{"formula": "VNaF6", "sg": "P312, no. 149", "xc": "r2SCAN", "remark": "without LO-TO splitting", "maximum zone-center phonon frequency (no LO-TO splitting) [cm⁻¹]": 674}
{"formula": "AlB2P3O12", "sg": "C2, no. 5", "xc": "r2SCAN", "remark": "without LO-TO splitting", "maximum zone-center phonon frequency (no LO-TO splitting) [cm⁻¹]": 1265}
{"formula": "MgAs2P2", "sg": "P21/c", "xc": "r2SCAN", "remark": "without LO-TO splitting", "maximum zone-center phonon frequency (no LO-TO splitting) [cm⁻¹]": 378}
{"formula": "Te3O8", "sg": "C2, no. 5", "xc": "r2SCAN+rVV10", "remark": "without LO-TO splitting", "maximum zone-center phonon frequency (no LO-TO splitting) [cm⁻¹]": 820}
{"formula": "neodymium vanadate", "sg": "I41/amd, no. 141", "xc": "r2SCAN", "remark": "without LO-TO splitting", "maximum zone-center phonon frequency (no LO-TO splitting) [cm⁻¹]": 898, "expt.": "highest zone-centre phonon 871 cm⁻¹ (zircon, single crystal, 298 K, A1g, highest Raman-active mode)"}
{"formula": "ZrSmF7", "sg": "P21/c, no. 14", "xc": "r2SCAN", "remark": "without LO-TO splitting", "maximum zone-center phonon frequency (no LO-TO splitting) [cm⁻¹]": 633}
{"formula": "cubic BaZrO3", "sg": "Pm-3m", "xc": "HSE06", "remark": "without LO-TO splitting", "maximum zone-center phonon frequency (no LO-TO splitting) [cm⁻¹]": 496, "expt.": "highest zone-centre phonon 516 cm⁻¹ (cubic perovskite, single crystal, infrared reflectivity with Kramers-Kronig analysis)"}
{"formula": "Ba2SmTaO6", "sg": "R-3", "xc": "r2SCAN", "remark": "without LO-TO splitting", "maximum zone-center phonon frequency (no LO-TO splitting) [cm⁻¹]": 807}
{"formula": "Ga2MgTe4", "sg": "I-42m, no. 121", "xc": "r2SCAN+rVV10", "remark": "without LO-TO splitting", "maximum zone-center phonon frequency (no LO-TO splitting) [cm⁻¹]": 264}
{"formula": "BeLiGe2P", "sg": "P3m1, no. 156", "xc": "r2SCAN", "remark": "without LO-TO splitting", "maximum zone-center phonon frequency (no LO-TO splitting) [cm⁻¹]": 539}
{"formula": "WTlRbO4", "sg": "C2/c, no. 15", "xc": "r2SCAN", "remark": "without LO-TO splitting", "maximum zone-center phonon frequency (no LO-TO splitting) [cm⁻¹]": 924}
{"formula": "lithium fluoroborate", "sg": "Cmcm, no. 63", "xc": "r2SCAN", "remark": "without LO-TO splitting", "maximum zone-center phonon frequency (no LO-TO splitting) [cm⁻¹]": 1111}
{"formula": "Ca(N3)2", "sg": "Ccce", "xc": "r2SCAN", "remark": "without LO-TO splitting", "maximum zone-center phonon frequency (no LO-TO splitting) [cm⁻¹]": 2209}
{"formula": "KSbS2", "sg": "C2/c, no. 15", "xc": "r2SCAN", "remark": "without LO-TO splitting", "maximum zone-center phonon frequency (no LO-TO splitting) [cm⁻¹]": 335}
{"formula": "cubic NaTaO3", "sg": "Pm-3m", "xc": "r2SCAN", "remark": "without LO-TO splitting", "maximum zone-center phonon frequency (no LO-TO splitting) [cm⁻¹]": 588}
{"formula": "tricalcium disilicate", "sg": "P21/c, no. 14", "xc": "r2SCAN", "remark": "without LO-TO splitting", "maximum zone-center phonon frequency (no LO-TO splitting) [cm⁻¹]": 1050}
{"formula": "AuKTe", "sg": "Pmma, no. 51", "xc": "r2SCAN", "remark": "without LO-TO splitting", "maximum zone-center phonon frequency (no LO-TO splitting) [cm⁻¹]": 194}
{"formula": "CuBaF4", "sg": "Cmc21, no. 36", "xc": "PBEsol+U", "remark": "without LO-TO splitting", "maximum zone-center phonon frequency (no LO-TO splitting) [cm⁻¹]": 531}
{"formula": "TlRb3F6", "sg": "I4/mmm, no. 139", "xc": "r2SCAN", "remark": "without LO-TO splitting", "maximum zone-center phonon frequency (no LO-TO splitting) [cm⁻¹]": 494}
{"formula": "cesium fluoroborate", "sg": "F-43m, no. 216", "xc": "r2SCAN", "remark": "without LO-TO splitting", "maximum zone-center phonon frequency (no LO-TO splitting) [cm⁻¹]": 1058}
{"formula": "CuC4N3", "sg": "Pmn21, no. 31", "xc": "r2SCAN+D4", "remark": "without LO-TO splitting", "maximum zone-center phonon frequency (no LO-TO splitting) [cm⁻¹]": 2293}
{"formula": "CdNaF3", "sg": "Cmcm, no. 63", "xc": "r2SCAN", "remark": "without LO-TO splitting", "maximum zone-center phonon frequency (no LO-TO splitting) [cm⁻¹]": 426}
{"formula": "Ba3Ti3O12B2", "sg": "P-62m, no. 189", "xc": "r2SCAN", "remark": "without LO-TO splitting", "maximum zone-center phonon frequency (no LO-TO splitting) [cm⁻¹]": 1326}
{"formula": "1T-germanium diiodide", "xc": "r2SCAN+rVV10", "remark": "without LO-TO splitting", "maximum zone-center phonon frequency (no LO-TO splitting) [cm⁻¹]": 175}